Calculated properties

| Crystal | Space group | System | experiment | Method | Remark | Result |
|---|---|---|---|---|---|---|
| molybdenum disulfide (MoS2) | - | freestanding sheet, +1.2% equibiaxial in-plane strain | - | DFT (PBEsol) | - | electron affinity (EA) 4.33 eV |
| MoSeTe | - | freestanding sheet, +1% equibiaxial in-plane strain | - | r2SCAN meta-GGA | doubtful | electron affinity (EA) 4.35 eV |
| Sn2TiNbO6 | P4/mmm | - | - | SevenNet-l3i5 (machine-learned potential) | - | average volume per atom 13.1 Å3/atom |
| La2TiScO6 | P4/mmm | - | - | revPBE | - | electronic density of states near the Fermi level (within about 0.2 eV) 0.384 states/eV per atom |
| epsilon-iron monosilicide | P213 | - | band gap = 0.05 eV (B20 (ε)) | GLLB-SC | - | calculated energy gap 0.37 eV |
| selenium (Se) | P3121 | under +1.2% shear between [0001] and [11-20] | unstrained Se (trigonal selenium, P3121): highest zone-centre phonon = 237 cm⁻¹ (single crystal, A1, Raman) | MACE-MPA-0+D3(BJ) (machine-learned potential) | doubtful: it relaxed to a cell whose proportions differ from the given one's by over 8%; without LO-TO splitting | highest Γ-point phonon frequency 205 1/cm |
| CoPt2Ni | Cmmm | -1% biaxial strain in the (010) plane | - | DFT (PBE) | - | total magnetic moment per atom 0.85 μB/atom |
| L11 PtCu | R-3m | - | a = 2.7, c = 12.9 Å (L1_1 (rhombohedral, ordered)); PtCu (hongshiite, R-3m): density = 15.75 g/cm³ | r2SCAN meta-GGA | - | density 15.73 g/cc; average nearest-neighbor distance 2.644 Å; unit-cell parameter a 2.724 Å; c-axis lattice parameter 12.75 Å; mean bond length between the Cu site and its 12 nearest neighbours 2.684 Å |
| Li2Mg2CO | R3m | - | - | DFT (PBEsol) | - | lowest optical phonon frequency at Γ (imaginary shown as negative) 142.3 1/cm |
| 2H-silicon carbide | P63mc | under biaxial strain of +1.2% in the (10-10) plane | unstrained SiC (3C (zinc blende), F-43m): highest zone-centre phonon = 797.5 cm⁻¹ (292 K, FTIR reflectance) | GFN1-xTB (tight binding) | without LO-TO splitting | highest Γ-point phonon frequency 685 1/cm |
| Sc4VN5 | R-3m | - | - | MACE-MPA-0 (machine-learned potential) | without LO-TO splitting | highest Γ-point phonon frequency 635 1/cm |
| alpha-quartz SiO2 | P3221 | -1.2% biaxial strain in the (0001) plane | - | DFT (PBE) | - | strain perpendicular to the (0001) plane 0.206 % |
| ScGaNb2O8 | C222 | - | - | WC | doubtful | m_e* 0.47 m₀ |
| cooperite (platinum(II) sulfide) | - | under biaxial strain of +1% in the (001) plane | - | SevenNet-0 (machine-learned potential) | - | strain-induced change in total energy 1.159 meV atom⁻¹; average in-plane stress (σ_xx + σ_yy)/2 (tensile > 0) 0.984 GPa |
| TiSi3O8 | P2/m | - | - | rigid-ion Morse (force field) | - | average volume per atom 8.8 Å3/atom |
| yttrium niobate (YNbO4) | P2/c | - | YNbO4 (C2/c): volume = 12.36 Å³/atom (diffraction) | DFT (PBE) | - | average volume per atom 12.5 Å3/atom |
| MgTiCo6C2 | P4/mmm | - | - | MACE-MPA-0 (machine-learned potential) | - | elastic stiffness constant C44 63.18 GPa |
| ZrWC2 | P-6m2 | under biaxial strain of -1% in the (0001) plane | - | DFT (PBEsol) | - | unit-cell parameter a 3.004 Å; c-axis lattice parameter 5.802 Å; density 10.95 g/cc; average nearest-neighbor distance 2.221 Å; minimum first-shell coordination distance d_min of Zr 2.348 Å; longest center-to-vertex distance in the Zr coordination polyhedron 2.348 Å |
| M'-lutetium tantalate | P2/c | at a pressure of 5 GPa | - | mBJ | - | calculated energy gap 5.26 eV |
| K5LiSe3 | P-62m | - | - | DFT (PBEsol) | - | lowest optical phonon frequency at Γ (imaginary shown as negative) 30.74 1/cm |
| PbF4 | I4/mmm | - | - | GW (G0W0@PBE) | - | calculated lowest direct bandgap 3.883 eV |
| CoNi3B2 | Fmm2 | [001] axis strained by +3%, remaining dimensions unchanged | - | DFT (PBE) | - | total magnetic moment per atom 0.16 μB/atom |
| hcp magnesium | P63/mmc | at a pressure of 2 GPa | Mg (hcp, P63/mmc) at ambient pressure: highest zone-centre phonon = 7.23 THz (290 K, Γ3+ mode, from force-constant fit to measured phonon data) | MACE-MPA-0 (machine-learned potential) | without LO-TO splitting | highest Γ-point phonon frequency 243 1/cm |
| Ta2GeSi3 | Amm2 | - | - | PW91 | - | electronic density of states near the Fermi level (within about 0.2 eV) 0.287 states/eV per atom |